Computed values

When As₄Fe₄Se₃Te [P1] is calculated with r²SCAN, the mass density is 7.505 g/cm3, the average nearest-neighbor distance is 2.345 Å, the unit-cell edge length a is 5.924 Å, the lattice constant b is 5.999 Å, the c lattice constant is 6.037 Å and the avg. distance from Te to its 4 NNs is 2.525 Å. When a neutral Sr interstitial in RaSr3S4 [Cmmm] (32-atom cell) is calculated with r²SCAN, the largest displacement of a host atom is 0.442 Å. We ran r²SCAN on BrCeCs₂I₅ [Cm] and found that its mass density is 4.430 g/cm3, its average nearest-neighbor distance is 3.182 Å, its unit-cell edge length a is 14.40 Å, its lattice constant b is 8.433 Å, its c lattice constant is 6.923 Å and its ∠(a, c) of the conventional cell is 92.34 deg. We ran SevenNet-0+D3(BJ) (machine-learned potential) on a neutral boron monovacancy (V_B) (site 1 of 2) in BGa₂P₃ [P3m1] (supercell size: 48 atoms, reference: pure elements) and found that its energy of formation is 0.76 eV. We ran HISS on Ga₂Mg₄Sr(100) [Cmmm] (9.0 Å thin film) and found that its work function is 3.30 eV. We ran HSE on a platinum substitutional on ruthenium (Pt_Ru) in Ga₃Mg₃Ru₂ [P6̄2m] (substituted fraction x = 1/6) and found that its substitutional energy is -0.93 eV. When an ultrathin sheet of NbS₁₀Sn₂Ti₂ [C2/m] (2L) is calculated with HSE06+D3(BJ) (remark: doubtful: the cells may differ in a second way, such as a distortion that only some of them made, so their differences needn't come from the stated change), the work function is 5.86 eV. When a titanium substitutional on nickel (Ti_Ni) in Cr3Si-type NiV₃ (substituted fraction x = 1/8) is calculated with LDA, the density of electronic states g(E) within roughly 0.4 eV on either side of the Fermi level is 1.272 states/eV per atom. When neutral silicon on the aluminum site (Si_Al) (8-fold site) in Al₄Fe₅Si [P4/mmm] (supercell size: 40 atoms, reference: pure elements) is calculated with r²SCAN (remark: doubtful: it includes the strain energy of another functional's geometry), the energy of formation is -0.58 eV. We ran r²SCAN on AgGeInO₄(100) [I4̄] (10.8 Å thin film) and found that its average nearest-neighbor distance is 1.867 Å, its slab thickness between the outermost nuclei is 10.31 Å and its shortest interatomic contact is 1.693 Å. When LaRu₂Si₂Y [P4mm] is calculated with SevenNet-0 (machine-learned potential), the Hill shear modulus is 27.30 GPa, the Hill Young's modulus E_H is 71.57 GPa, the elastic stiffness c11 is 138.8 GPa, the elastic stiffness c12 is 70.03 GPa, the elastic stiffness c13 is 45.14 GPa and the elastic stiffness c33 is 55.03 GPa. When AlGaPSb [Pm] is calculated with vdW-DF-C09, the formation energy is -0.24 eV per atom. We ran HISS+SOC on the (100) surface of VTe4 [P4/mcc] (12.7 Å film) and found that its calculated band gap is 0.00 eV. When neutral interstitial lithium (Liᵢ) in P₂S₆Ti [R3] (36-atom host supercell) is calculated with rVV10, the net magnetic moment of the simulation cell (spin only) is 1 μB and the maximum local spin moment is 0.249 μB. When the (010) surface of In2ZrTe3 [C2/m] (6.4 Å film) is calculated with LDA, the surface energy σ is 0.76 J/m². We ran HSE12 on O₄TiW [I4₁md] and found that its density of electronic states g(E) within roughly 0.4 eV on either side of the Fermi level is 0.255 states/eV per atom. When Ta substituting for Mo in scheelite-type CaMoO4 [I41/a] (1 in 8) is calculated with LDA, the calculated widest gap in the density of states around E_F is 3.168 eV and the calculated HOMO-LUMO energy gap ΔE_HL is 0.000 eV. Experiment gives undoped CaMoO4 (I41/a) a band gap of 3.87 eV (powder, optical band gap). When the (001) surface of HfPtGe [Pnma] (7.6 Å film) is calculated with HSE, the work function is 3.56 eV. We ran mBEEF on the (010) surface of RuRhPtAl3 [Amm2] (4.2 Å film) (remark: doubtful: it includes the strain energy of another functional's geometry) and found that its surface energy σ is 2.30 J/m². When the (010) surface of NbW3Mo8 [Cmmm] (9.4 Å film) is calculated with HSE, the density of electronic states g(E) within roughly 0.2 eV on either side of the Fermi level is 0.502 states/eV per atom. We ran r²SCAN on LiS [Fmmm] and found that its mean atomic volume is 21.0 A^3/atom. When Ti5Al2N3 [R-3m] is calculated with r²SCAN, the density of electronic states g(E) within roughly 0.4 eV on either side of the Fermi level is 0.440 states/eV per atom. We ran optB88-vdW on a lithium substitutional on silicon (Li_Si) in NbPdSi [Pnma] (25% Li-doped) and found that its density of electronic states g(E) within roughly 0.4 eV on either side of the Fermi level is 0.577 states/eV per atom. We ran LDA on Ir₂Ru₃ [P6̄m2] and found that its density of electronic states g(E) within roughly 0.4 eV on either side of the Fermi level is 0.864 states/eV per atom. We ran r²SCAN on an ultrathin sheet of Pt₃Se₅Te and found that its calculated widest gap in the density of states around E_F is 1.450 eV and its calculated HOMO-LUMO energy gap ΔE_HL is 1.450 eV. We ran PET-OMAD-S (machine-learned potential) on a neutral selenium monovacancy (V_Se) (site 8 of 9) in Hf₄SSe₉Ta [P1] (supercell size: 30 atoms, reference: pure elements) (remark: doubtful: it includes the strain energy of another functional's geometry) and found that its energy of formation is 2.69 eV. We ran r2SCAN+rVV10 on K substituting for Ba (site 2 of 2) in Ba3ZrFe2O9 [P-3m1] (1 in 9) (remark: doubtful: the cells may differ in a second way, such as a distortion that only some of them made, so their differences needn't come from the stated change) and found that its substitutional energy is 4.11 eV. We ran HSE on neutral vanadium on the zirconium site in V₄WZr [F4̄3m] (supercell size: 24 atoms, reference: pure elements) (remark: doubtful: it includes the strain energy of another functional's geometry) and found that its energy of formation is 0.06 eV. When AmP(110) [Fm3̄m] (8.0 Å thin film) is calculated with HLE17, the density of electronic states g(E) within roughly 0.2 eV on either side of the Fermi level is 0.665 states/eV per atom, the degree of spin polarisation around E_F is 97.25 % and the maximum local spin moment is 6.641 μB. When Al₃N₄Y [Pm3̄m] is calculated with LC-ωPBE, the calculated band gap is 8.21 eV. We ran vdW-DF-cx on Y substituting for Sn in α-Sn [Fd-3m] (1 in 32) (remark: doubtful) and found that its density of electronic states g(E) within roughly 0.4 eV on either side of the Fermi level is 0.234 states/eV per atom. When neutral palladium on the silicon site (Pd_Si) in MgPdSi₂Sr [I4̄m2] (25-atom host supercell) is calculated with TM, the density of electronic states g(E) within roughly 0.4 eV on either side of the Fermi level is 0.401 states/eV per atom.